1. ZrWO4 (#13): DFT-r2SCAN volume 12.1 Å³/atom
2. Rb3Ga2As2 (#71): DFT-r2SCAN volume 32.4 Å³/atom
3. EuGa4 (I4/mmm): DFT-r2SCAN volume 20.2 Å³/atom [lab value: volume 20.94 Å³/atom (diffraction)]
4. ZrFe4As2 (Pnnm): DFT-r2SCAN volume 14.1 Å³/atom